DFT-PBE run on In2PSb (P3m1), (11-20) facet, 13.3 Å slab finished: E_surf = 0.28 J/m2
DFT-PBEsol run on CdHgZnS3 (P3m1) finished: calculated min. direct gap = 0.474 eV
DFT-PBE run on chalcopyrite copper aluminum disulfide, (110) facet, 3.7 Å slab finished: ionisation energy = 5.89 eV
DFT-PBE run on K3CsCl4 (R-3m), (11-20) facet, 9.2 Å slab finished: EA = 1.43 eV
DFT-PBEsol run on alpha-silicon nitride, substitutional C on the N site (C_N) (site 1 of 4), sublattice concentration 1/16 finished: a = 7.790 Å, lattice parameter c = 5.671 Å, doped-site bond distance d_avg, averaged over the 3 nearest neighbours = 1.819 Å, relative change in mean atomic volume = 1.442 %
DFT-PBEsol run on Cr3Si-type Nb3Sb finished: VRH Poisson's ratio = 0.294, polycrystalline P-wave velocity = 5.753 km s⁻¹, S-wave velocity of the polycrystalline material = 3.105 km s⁻¹, Debye temperature (elastic) = 394.0 K [experiment: Debye temperature 345 K (by calorimetry)]
DFT-PBEsol run on AlGa2InO6 (R3), neutral In vacancy (V_In), 40-atom supercell finished: mean outward relaxation of the nearest neighbours around the defect = 0.094 Å, max. displacement of host atoms = 0.341 Å
r2SCAN0 run on B3 aluminum phosphide, (110) facet, 11.6 Å slab finished: calculated min. direct gap = 3.290 eV [experiment: bulk AlP (F-43m): smallest direct gap 3.6 eV (298 K, at zone centre)]
WC run on Nb2SrBaO6 (P4/mmm), neutral interstitial Sr (Sr_i), 30-atom supercell finished: average DOS within approximately ±0.4 eV of the Fermi level = 0.264 states/eV per atom
HSE06@PBE run on CdSr3F8 (Pm-3m) finished: calculated largest energy gap near the Fermi level = 6.830 eV, calculated energy of the lowest unoccupied state relative to the highest occupied state = 6.830 eV
rigid-ion Morse (force field) run on ZrTiSrBaO6 (Pmmm) finished: modulus of rigidity (Hill average) = 95.28 GPa, aggregate Young's modulus Y (VRH) = 241.3 GPa, max. Γ phonon freq. (computed cell) = 900.9 1/cm
DFT-PBEsol run on Os2LuSi2 (I4/mmm) finished: a = 4.101 Å, lattice parameter c = 9.561 Å, ρ = 12.63 g/cm3, mean distance to the closest neighbouring atom = 2.526 Å, closest atom–atom distance = 2.374 Å [experiment: a = 4.12, c = 9.573 Å]
DFT-PBEsol run on PdTe (palladium monotelluride) (P42/m), neutral interstitial Pd (Pd_i), Te-rich case, periodic cell with 32 atoms finished: formation energy E_f = 0.57 eV
DFT-PBE run on PdTe2 (palladium ditelluride) (Pa-3), (001) facet, 9.8 Å slab finished: work function φ = 4.48 eV
rVV10 run on ε-cobalt monosilicide, (001) facet, 13.3 Å slab (remark: doubtful: it includes the strain energy of another functional's geometry) finished: E_surf = 2.06 J/m2
BLYP run on CdLi4P2 (R-3m) finished: E_form = -0.67 eV per atom